First-principles data

GGA-PBEsol gives ScZrRuIn (P4mm, no. 99) an average volume per atom of 18.9 A^3/atom.
SOGGA predicts that tetragonal LaVO4 (I41/amd, no. 141) (+2% uniaxial strain along [100]) has an average volume per atom of 15.0 A^3/atom. In the lab, unstrained LaVO4 (P21/c) shows a volume of 13.91 Å³/atom (diffraction).